Computed values

- CaNi₂AgZn₂ (space group P-3m1, no. 164): vdW-DF2 E_f -0.2 eV per atom
- InAlPSb (space group P222₁, no. 17): PET-MAD-S 1.6 (machine-learned potential) mean atomic volume 27 A^3/atom
- TaW₂MoCo₂ (space group Fmm2, no. 42): HSE computed bandgap 0.0 eV
- LiCaYF₆ (space group P3, no. 143): WC E_f -3.8 eV per atom
- YCu₄Zn₂ (space group I4/mmm, no. 139): GGA-PBEsol lowest optical phonon frequency at Γ (imaginary shown as negative) 102.5 cm^-1
- L12 Pt3Pb (space group Pm-3m): PET-OMat-S (machine-learned potential) mean atomic volume 18 A^3/atom; vs observed: volume = 16.71 Å³/atom (diffraction)
- PbInFeF₆ (space group P3m1, no. 156): GGA-PBEsol magnetic moment 0.6 μB/atom
- Nb (niobium) (space group Fddd, no. 70): GGA-PBEsol mean atomic volume 18 A^3/atom; vs observed: Nb (Im-3m): volume = 17.98 Å³/atom (diffraction)
- Ag6TeSe6 (space group R-3m): HISS density of states N(E) averaged over approximately EF ± 0.4 eV 0.255 states/eV per atom
- PbGeCl₂I₂ (space group P-1, no. 2): rVV10 θD from elastic constants 99.72 K
- SrGa2S2Se2 (space group Cccm): SevenNet-l3i5 (machine-learned potential) shear modulus (VRH average) 17.46 GPa, Hill-averaged Young's modulus 44.15 GPa, Voigt-Reuss-Hill Poisson ratio ν_VRH 0.265, vL (polycrystal) 3.665 km/s, isotropic aggregate VS 2.074 km/s, θD from elastic constants 231.0 K
- MnHgSeTe (space group P3m1): PET-OMat-S (machine-learned potential) (remark: not the ground state) lowest optical phonon frequency at Γ (imaginary shown as negative) 18.45 cm^-1
- Cu₂SnSeTe₂ (space group Cmc2₁, no. 36), same cell size and shape as Cu₂GeSeTe₂: r²SCAN computed bandgap 0.0 eV
- Pt₂AuZn₃ (space group P4/mmm, no. 123), pressure: 3 GPa: CHGNet 0.3.0 (machine-learned potential) (remark: doubtful: it relaxed to a cell whose proportions differ from the given one's by over 8%) lowest optical phonon frequency at Γ (imaginary shown as negative) 28.15 cm^-1
- tetradymite (Bi2Te2S) (space group R-3m): r²SCAN computed bandgap 0.6 eV; vs observed: band gap = 0.22 eV (polycrystal, from the Seebeck coefficient against temperature)
- TiRh₂ (space group Cmmm, no. 65), (001)-plane biaxial strain: +0.5%: r2SCAN+SOC density of states N(E) averaged over approximately EF ± 0.2 eV 0.658 states/eV per atom, strain energy per atom 0.763 meV atom⁻¹, mean biaxial stress (tension positive) 1.639 GPa
- Gd3GaO6 (space group R3): r²SCAN CBM effective mass 0.44 m₀
- LuRu (space group Pm-3m, no. 221): HSE density of states N(E) averaged over approximately EF ± 0.2 eV 0.475 states/eV per atom, average Fermi velocity 8.998 10⁵ m/s
- Ge₇C (space group Pm, no. 6): HSE12s computed bandgap 0.0 eV
- Cu₂Pt₃ (space group P-3m1, no. 164): r²SCAN E_f 0.1 eV per atom
- MgPtCuGa (space group F-43m): optPBE-vdW (remark: without LO-TO splitting) highest-frequency Γ mode without LO–TO splitting 276 cm^-1
- Ag₃Cu (space group P6₃/mmc, no. 194): HSEsol+SOC density of states N(E) averaged over approximately EF ± 0.2 eV 0.253 states/eV per atom
- CaBi₂SnO₆ (space group R3, no. 146), under uniaxial strain of +1% in the [11-20] direction: r²SCAN strain energy per atom -2.265 meV atom⁻¹, axial stress under uniaxial loading (tensile positive) -1.087 GPa
- SrAs₃ (strontium triarsenide) (space group C2/m, no. 12): r2SCANh computed direct band gap 1.311 eV
- PtPbSe (space group Pca21): GGA-PBEsol θD from elastic constants 229.3 K
- LiCdSb (space group F-43m, no. 216): HSE computed direct band gap 1.029 eV
- Ti₂ZnN (space group P6₃/mmc, no. 194), under uniaxial strain of +1.2% in the [1-100] direction: PBEsol+DMFT maximum long-time d-shell magnetic moment in the paramagnetic phase 0.110 Bohr magnetons, largest instantaneous d-shell moment m_inst 1.574 Bohr magnetons, m*/m_band 1.171
- Cd₅SSe₄ (space group R3m, no. 160): PBEsol+D3(BJ) E_f -0.5 eV per atom
- PbFCl-type lanthanum fluoride selenide: GGA-PBEsol θD from elastic constants 311.5 K
- AgAuGa₂Se₄ (space group I-4, no. 82): optB88-vdW mean atomic volume 26 A^3/atom
- cubic double perovskite strontium aluminum niobate, (110)-plane biaxial strain: -1%: GGA-PBEsol lowest optical phonon frequency at Γ (imaginary shown as negative) -68.93 cm^-1, ε∞ (isotropic average) 4.641, direction-averaged n(0) 2.154
- Ni₃In₂Sn (space group P6/mmm, no. 191): GGA-PBEsol B0 124 GPa